Simulation summary

| Formula | Space group | Case | Functional | Volume [Å³/atom] | observed |
|---|---|---|---|---|---|
| Au1 Ni2 Sn2 | P3m1 | at 12 GPa | mBEEF | 15.4 | - |
| TiNi2In | Fm-3m | - | OFR2 | 13.8 | - |
| In1 Zr3 | I4/mmm | - | r²SCAN | 22.5 | In1 Zr3 (Pm-3m): volume = 22.18 Å³/atom (diffraction) |
| Ag2 Ca1 | Imma | - | BEEF-vdW | 24.7 | volume = 23.05 Å³/atom (diffraction) |
| ordered Hg0.8Cd0.2S | I-4m2 | - | r²SCAN | 25.9 | - |
| Al1 Co1 Ni1 Ti1 | F-43m | - | GGA-PBEsol | 12.2 | - |
| potassium tetrachloroplatinate(II) | P4/mmm | - | r²SCAN | 29.1 | volume = 29.23 Å³/atom (diffraction) |
| Mo1 Ta1 W2 | C2/m | - | GGA-PBEsol | 16.0 | - |
| zinc-blende ZnS | - | - | Stillinger-Weber (force field) | 19.7 | volume = 19.78 Å³/atom (diffraction) |
| hexagonal-diamond germanium | - | -3% uniaxial strain along [1-100] | GFN1-xTB (tight binding) | 24.0 | unstrained Ge (Fd-3m): volume = 22.63 Å³/atom (298 K, diffraction) |
| Ba1 Cd1 Mg1 Pd1 | R3m | - | HSE06 | 28.9 | - |
| zirconium ditelluride | Fd-3m | - | HSE06 | 31.9 | - |
| Ca2 F2 Te1 | Fmmm | - | PET-MAD-S 1.6+D3(BJ) (machine-learned potential) | 19.3 | - |
| Cu1 La1 Mg1 P2 | P3m1 | -0.8% biaxial strain in the (11-20) plane | LDA | 19.3 | - |
| Rh1 V1 | P2/m | +2% biaxial strain in the (001) plane | r2SCAN+SOC | 13.7 | unstrained Rh1 V1 (P4/mmm): volume = 13.58 Å³/atom (diffraction) |
| C2 Si1 Ti1 | P-4m2 | +2% uniaxial strain along [001] | r²SCAN | 11.8 | - |